Calculated properties

[DFT-LDA] TlLiCa3O4 [No. 8]: hole effective mass (harmonic mean over directions) = 1.618 m_e
[MS2] magnesium telluride (MgTe) [No. 160], (0001) biaxial strain, ε = -0.5%: theoretical E_gap = 3.14 eV [lab value: unstrained MgTe (phase not stated): band gap = 3.49 eV]
[SG4] Ba3Be3AsP2H3 [No. 146] (remark: doubtful: it includes the strain energy of another functional's geometry): formation energy from the elements = -0.68 eV atom⁻¹
[MACE-MPA-0 (machine-learned potential)] TiW2Co [No. 44]: isotropic shear modulus μ (Hill approximation) = 64.15 GPa, Hill Young's modulus E_H = 175.7 GPa, Voigt-Reuss-Hill Poisson ratio ν_VRH = 0.369, polycrystalline P-wave velocity = 4.795 km/s, polycrystalline transverse sound velocity = 2.181 km/s, Debye temperature (elastic) = 299.5 K
[HSE06 hybrid DFT] NiAs-type barium oxide [No. 194], (11-20) biaxial strain, ε = -3% (remark: without LO-TO splitting): top zone-centre optical mode = 455 cm⁻¹ [lab value: unstrained BaO (Fm-3m): highest zone-centre phonon = 146 cm⁻¹ (infrared TO mode)]
[r²SCAN+rVV10] Ca3NBi [P63/mmc]: volume per atom = 24.5 Å³ per atom [lab value: Ca3NBi (Pm-3m): volume = 23.36 Å³/atom (diffraction)]
[DFT (PBEsol)] Fr2ZnH4 [No. 139]: Debye temperature (elastic) = 174.4 K
[DFT-LDA] Sc3CoAl3Ge2 [No. 189], (10-10) biaxial strain, ε = +1.5%: density of electronic states g(E) within roughly 0.2 eV on either side of the Fermi level = 0.326 states/eV per atom, ΔE vs. the undeformed cell = 5.598 meV atom⁻¹, mean in-plane stress σ_∥ (positive = tensile) = 3.588 GPa
[DFT-LDA] K2Ag2TiS4 [C222]: hole effective mass (harmonic mean over directions) = 0.745 m_e
[MACE-MPA-0 (machine-learned potential)] GaB2P3 [No. 44]: Debye temperature (elastic) = 534.1 K
[r²SCAN-L] Ta3AuZn2 [No. 123]: density of electronic states g(E) within roughly 0.2 eV on either side of the Fermi level = 0.490 states/eV per atom
[SCAN] CaSnTe2 [No. 123]: formation energy from the elements = -1.03 eV atom⁻¹
[HSE06 hybrid DFT] Na4RaP2 [R-3m], -1% uniaxial strain along [1-100]: volume per atom = 26.0 Å³ per atom
[r2SCAN meta-GGA] K2TeSOF4 [Cm], on the lattice of Rb2TeSOF4 (remark: without LO-TO splitting): top zone-centre optical mode = 806 cm⁻¹
[vdW-DF-cx] LaHBrI [No. 160]: theoretical smallest direct gap = 3.139 eV
[WC] NbNiPd [I4mm]: density of electronic states g(E) within roughly 0.2 eV on either side of the Fermi level = 0.686 states/eV per atom, avg. Fermi velocity v_F = 3.164 10⁵ m/s